Calculated properties

crystal & symmetry & case & method & remark & result & observed \\
\hline
Pt$_{2}$AgIn$_{4}$ intermetallic & R-3m & constrained to the Ni$_{2}$AgIn$_{4}$ lattice & MACE-MPA-0 (machine-learned potential) & - & K$_{0}$ 117 GPa & - \\
Ni4AgSe8 & F-43m & +1.6% uniaxial strain along [111] & PBEsol+DMFT & - & largest screened d-shell local moment in the paramagnetic phase 0.127 μB; largest instantaneous d-electron local moment 1.100 μB; ratio of the quasiparticle effective mass to the band mass 1.153 & - \\
C$_{5}$H$_{3}$I$_{2}$N & Fmm2 & under uniaxial strain of +1.5% in the [100] direction, other dimensions fixed & HSE06+D3 & - & average nearest-neighbor distance 1.332 Å; d$_{min}$(C–first shell) 1.080 Å; maximum distance from C to its first-shell neighbors 1.386 Å & - \\
Mn$_{5}$Fe$_{2}$Pt$_{7}$ intermetallic & P4/mmm & - & r2SCAN & not the ground state & E$_{form}$ -0.53 eV atom⁻¹ & - \\
Mg$_{3}$Y$_{4}$Ga intermetallic & P4/mmm & +4.5% (001) biaxial strain & PBEsol & - & volume per atom 26.0 Å³/atom & - \\
SrScPt$_{2}$Ga$_{2}$ intermetallic & P-3m1 & - & SevenNet-l3i5 (machine-learned potential) & - & E$_{form}$ -0.94 eV atom⁻¹ & - \\
Ge$_{2}$Bi$_{2}$Se$_{5}$ & - & two-dimensional structure, biaxial strain ε$_{∥}$ = +1% & PBEsol & - & electron affinity (EA) 5.02 eV & - \\
Ni$_{5}$AuIn$_{2}$ intermetallic & I4/mmm & - & optB88-vdW & - & net magnetic moment μ 0.04 μ_B/atom & - \\
In$_{5}$NAs$_{4}$ & I4/mmm & - & GFN1-xTB (tight binding) & - & softest optical mode frequency at q = 0 (negative if unstable) -77.94 cm-1 & - \\
CoPt$_{5}$ intermetallic & C2/m & - & PBEsol & - & lattice constant a 11.93 Å; length of lattice vector b 2.729 Å; unit-cell edge length c 5.452 Å; density 19.90 g/cm3; average nearest-neighbor distance 2.676 Å; interaxial angle β in the conventional cell 103.3 ° & - \\
hexagonal InGaO3 & P63/mmc & - & HSE03 & - & theoretical minimum direct band gap 3.216 eV & InGaO3 (β-Ga2O3 type, C2/m): band gap = 3.3 eV (approximate) \\
tantalum sulfide (TaS$_{2}$) & R-3m & - & r²SCAN+D3(BJ) & - & volume per atom 19.7 Å³/atom & TaS2 (Fmm2): volume = 35.06 Å³/atom (diffraction) \\
lutetium scandium silver oxide (Lu$_{2}$ScAgO$_{6}$) & P-1 & - & SevenNet-0 (machine-learned potential) & - & K$_{0}$ 136 GPa & - \\
HfNiSiAs & P4/nmm & - & SOGGA & - & E$_{form}$ -0.77 eV atom⁻¹ & - \\
Ba2OsP2 & I4/mmm & at 2 GPa & r2SCAN & - & change in cell volume -4.782 % & - \\
Ag$_{2}$AuIn intermetallic & P4/mmm & - & r2SCAN & - & E$_{form}$ -0.11 eV atom⁻¹ & - \\